{"compound": "Sn4Ge3Si3", "space_group": "R3m", "method": "PBE", "remark": "without LO-TO splitting", "highest optical phonon frequency at Γ [1/cm]": 433}
{"compound": "Al3P2As", "space_group": "P3m1, #156", "method": "PBE", "remark": "without LO-TO splitting", "highest optical phonon frequency at Γ [1/cm]": 427}
{"compound": "Li13Sn5", "space_group": "P-3m1, #164", "system": "at 9 gigapascals", "method": "PBEsol", "V/N [Å³ per atom]": 14, "measured": "Li13Sn5 (P-3m1) at ambient pressure: volume = 18.20 Å³/atom (diffraction)"}
{"compound": "SnSi7Ge8", "space_group": "P-4m2", "method": "PBE", "hole eff. mass (directional harmonic avg.) [m0]": 0.139}
{"compound": "ZrTiO4", "space_group": "C2/m", "method": "PBEsol", "cell length a [angstrom]": 12.70, "lattice parameter b [angstrom]": 3.864, "unit-cell parameter c [angstrom]": 6.764, "crystallographic density Dx [g/cm3]": 4.249, "average nearest-neighbour interatomic distance [angstrom]": 1.908, "β angle of the conventional unit cell [degrees]": 107.0, "measured": "ZrTiO4 (orthorhombic, Pbcn): density = 5.06 g/cm³"}
{"compound": "iron(III) bromide", "space_group": "P63/mcm, #193", "system": "in the unit cell of FeCl3", "method": "rev-vdW-DF2", "magnetic moment per atom [μ_B/atom]": 0.3}
{"compound": "LiCoF4", "space_group": "P21/c, #14", "system": "uniaxially strained by -2% along [100]", "method": "PBE", "remark": "not the ground state; without LO-TO splitting", "highest optical phonon frequency at Γ [1/cm]": 566}
{"compound": "PbVO2Se", "space_group": "P4/mmm, #123", "system": "in the unit cell of PbZrO2Se", "method": "PBE", "density of states within about 0.2 eV of the Fermi energy [states/eV per atom]": 0.420, "spin polarization ratio near the Fermi energy [%]": 93.51, "maximum local spin moment [μ_B]": 1.147}
{"compound": "HfSiC2", "space_group": "R3m, #160", "method": "PBEsol", "remark": "doubtful", "unit-cell parameter c [angstrom]": 16.68}
{"compound": "ordered AlSe0.5S0.5", "space_group": "Pmn21, #31", "system": "at 2 gigapascals", "method": "PBE", "crystallographic density Dx [g/cm3]": 2.865, "average nearest-neighbour interatomic distance [angstrom]": 2.335, "avg. NN distance at the Al site (4 neighbors) [angstrom]": 2.423}
{"compound": "Ga2ScAlO6", "space_group": "P1, #1", "system": "+1% biaxial strain parallel to (100)", "method": "r2SCAN", "conduction-band effective mass [m0]": 0.37}
{"compound": "YLaCl6", "space_group": "P-6, #174", "system": "+2% biaxial strain parallel to (0001)", "method": "PET-OMat-S+D3(BJ) (machine-learned potential)", "strain energy [meV/atom]": 2.216, "mean biaxial stress (tension positive) [GPa]": 0.700}
{"compound": "Mg2CdZn3O6", "space_group": "Cm", "system": "-0.75% uniaxial strain along [001]", "method": "PBEsol", "V/N [Å³ per atom]": 12}
{"compound": "beta-quartz silica", "method": "LDA", "cell length a [angstrom]": 5.042, "unit-cell parameter c [angstrom]": 5.529, "crystallographic density Dx [g/cm3]": 2.459, "average nearest-neighbour interatomic distance [angstrom]": 1.605, "shortest Si nearest-neighbour distance [angstrom]": 1.605, "longest Si bond length in the first coordination shell [angstrom]": 1.605, "measured": "a = 5.01, c = 5.47 Å (high quartz (hexagonal), high-temperature form), density = 2.53 g/cm³ (β-quartz)"}
{"compound": "manganese selenide", "space_group": "I-4m2, #119", "system": "-2% biaxial strain parallel to (110)", "method": "LDA", "cell length a [angstrom]": 3.996, "unit-cell parameter c [angstrom]": 5.330, "crystallographic density Dx [g/cm3]": 5.231, "average nearest-neighbour interatomic distance [angstrom]": 2.402, "shortest Se nearest-neighbour distance [angstrom]": 2.402, "longest Se bond length in the first coordination shell [angstrom]": 2.402, "measured": "unstrained MnSe (cubic, Fm-3m): density = 5.59 g/cm³ (288 K)"}
{"compound": "ordered Si0.5Ge0.5", "space_group": "R-3m, #166", "method": "GFN1-xTB (tight binding)", "V/N [Å³ per atom]": 23}
{"compound": "titanium", "space_group": "P6/mmm, #191", "system": "at 3 gigapascals", "method": "GFN1-xTB (tight binding)", "V/N [Å³ per atom]": 18, "measured": "Ti (P63/mmc) at ambient pressure: volume = 17.64 Å³/atom (diffraction)"}
{"compound": "LuGaO3", "space_group": "P63/mmc, #194", "system": "uniaxially strained by -2.4% along [1-100]", "method": "MACE-MPA-0+D3(BJ) (machine-learned potential)", "V/N [Å³ per atom]": 12}
{"compound": "Fe5Co4Pt2Ni3", "space_group": "P4mm, #99", "system": "uniaxially strained by +3% along [001]", "method": "EAM (force field)", "V/N [Å³ per atom]": 12}
{"compound": "Al8N5P3", "space_group": "P3m1, #156", "method": "PET-OMat-S (machine-learned potential)", "G_Hill [GPa]": 53.98, "Young's modulus (Voigt–Reuss–Hill average) [GPa]": 141.2, "elastic stiffness constant C11 [GPa]": 197.7, "elastic stiffness constant C12 [GPa]": 63.77, "elastic stiffness constant C13 [GPa]": 88.75, "elastic stiffness constant C33 [GPa]": 239.1}
{"compound": "K2Br3", "space_group": "R-3c, #167", "method": "PBEsol", "V/N [Å³ per atom]": 35}
{"compound": "InMnF4", "space_group": "P-43m, #215", "method": "LDA", "remark": "not the ground state", "formation energy per atom [eV atom⁻¹]": -2.1}
{"compound": "CaSrTi2O6", "space_group": "P4mm, #99", "method": "PBE", "remark": "doubtful: it includes the strain energy of another functional's geometry", "formation energy per atom [eV atom⁻¹]": -3.1}
{"compound": "MoHfS4", "system": "free-standing 2D crystal, in the unit cell of MoReS4", "method": "LDA", "density of states within about 0.2 eV of the Fermi energy [states/eV per atom]": 0.474}